crystal  symmetry  system  theory  result  experiment
LaCuOTe (lanthanum copper oxytelluride)  P4/nmm  -  DFT (PBE)  unit-cell edge length a 4.189 Å; unit-cell edge length c 9.430 Å; mass density 6.946 g/cm³; mean nearest-neighbour distance 2.537 Å; shortest interatomic distance d_min 2.407 Å  a = 4.181, c = 9.344 Å
1T-titanium disulfide  -  substitutional Al impurity at the Ti site (AlTi), 1 in 9  r2SCAN+D3(BJ)  unit-cell edge length a 3.406 Å; unit-cell edge length c 5.620 Å; mean distance between the dopant and its 6 nearest neighbours 2.396 Å; ΔV/V (per-atom volumes) -0.969 %  -
CaCdGeP2  P63mc  substitutional Sc impurity at the Ca site (ScCa), 1 in 8  DFT (PBEsol)  unit-cell edge length a 3.943 Å; unit-cell edge length c 16.59 Å; mean distance between the dopant and its 6 nearest neighbours 2.797 Å; ΔV/V (per-atom volumes) -1.334 %  -
HfSn2S6  C2/m  substitutional As impurity at the S site (AsS) (next to 3 Sn), 1 in 18  PBE+D3(BJ)  unit-cell edge length a 12.83 Å; lattice constant b 3.671 Å; unit-cell edge length c 8.617 Å; mean distance between the dopant and its 3 nearest neighbours 2.701 Å; ΔV/V (per-atom volumes) -1.611 %  -